Computed values

According to evGW0@r2SCAN, ordered HfSe2I1.5Br0.5 [P1] has a calculated electronic band gap of 2.69 eV. At the BEEF-vdW level, Cd4SnSSe4 [R3m] shows a calculated electronic band gap of 0.00 eV. At the SCAN level, Au3Ta [I4/mmm] shows a calculated electronic band gap of 0.00 eV. At the DD-RSH-CAM level, InRb2CsI6 [R3] shows a calculated electronic band gap of 4.29 eV. At the SCAN level, hexagonal tungsten carbide (under +2.25% shear between [0001] and [11-20]) shows a calculated electronic band gap of 0.00 eV. In the lab, unstrained WC (P-6m2) shows a band gap of 0 eV (a metal, no gap). According to DFT (PBEsol), magnesium metagermanate [Cmcm] (at the lattice parameters of MgSiO3) has a calculated electronic band gap of 3.95 eV. Experiment gives unstrained MgGeO3 (Pbca) an optical gap of 5.68 eV (polycrystal, 295 K, diffuse reflectance). According to optB88-vdW, ordered WSe1.5Te0.5 [P3m1] (-3% isotropic strain within the (0001) plane) has a calculated electronic band gap of 0.95 eV. At the HISS level, Al2CoMo [P4/mmm] (remark: not the ground state; doubtful) shows a calculated electronic band gap of 0.00 eV.